Simulation summary

Within rev-vdW-DF2, CuAsTe (P2₁/c) is found to have a calculated band gap of 0.0 eV.
Na₂LiF₃ (C2/m) was studied in DFT-HSE06, where its calculated band gap equals 9.2 eV.
TaS2 (P63/mmc) was studied in DFT (LDA), where its calculated band gap equals 0.0 eV.
silver aluminium selenide (P-4m2) (start: r²SCAN) was studied in GW (G0W0 from r2SCAN), where its calculated band gap equals 2.2 eV. As measured, AgAlSe2 (chalcopyrite, I-42d) has a band gap of 2.55 eV.
Within r2SCAN+rVV10, WO₂F (P4/mmm) is found to have a calculated band gap of 0.0 eV.
Within r2SCAN+D4, mercury tungstate (C2/c) is found to have a calculated band gap of 2.7 eV.
BaCaPd4 (F-43m) was studied in DFT-r2SCAN, where its calculated band gap equals 0.0 eV.
Ac2PdSb2Te2 (P4mm) was studied in r2SCAN+rVV10, where its calculated band gap equals 0.0 eV.
Within DFT-HSE06, CsCoTiO₄ (P2₁/m) is found to have a calculated band gap of 3.8 eV.
LiCoAs (P4/nmm) was studied in DFT-r2SCAN, where its calculated band gap equals 0.0 eV.
Sc₂Zr₄Ru₃Pd₃ (P-3m1) was studied in DFT-r2SCAN, where its calculated band gap equals 0.0 eV.
Within DFT-HSE06, CH3NH3SnCl3 (Pm) is found to have a calculated band gap of 2.8 eV.
Na₄BiInO₆ (C2) was studied in DFT-HSE06, where its calculated band gap equals 3.1 eV.
Within DFT-r2SCAN, RbCu₄PoS₂ (P4/mmm) is found to have a calculated band gap of 0.0 eV.
Hg₂SiF₆ (R3m) was studied in G0W0 with spin-orbit coupling, where its calculated band gap equals 4.3 eV.
Within DFT-r2SCAN, Li8As2Te (Immm) is found to have a calculated band gap of 1.6 eV.
Within DD-r2SCANH with spin-orbit coupling, NbO(PO4) (P4/n) is found to have a calculated band gap of 6.2 eV.
Within DFT-r2SCAN, Ni₂AlSi (P4/mmm) is found to have a calculated band gap of 0.0 eV.
GeICl4 (P-1) was studied in optB86b-vdW, where its calculated band gap equals 1.7 eV.
MgSeS (P2₁3) was studied in DFT-HSE06, where its calculated band gap equals 3.0 eV.
CaFe2O4-type strontium yttrium oxide was studied in DFT-r2SCAN, where its calculated band gap equals 4.3 eV. Experimentally, it has a band gap of 6.1 eV (vacuum-ultraviolet reflectance).
Within DFT-HSE06, orthorhombic magnesium tin nitride is found to have a calculated band gap of 2.3 eV. As measured, MgSnN2 (alloy, Fm-3m) has a band gap of 2.3 eV.
Within DFT-r2SCAN, CsNbB₂O₆ (Cm) is found to have a calculated band gap of 3.8 eV.
Na3TlF6 (P21/c) was studied in DFT-HSE06, where its calculated band gap equals 5.6 eV.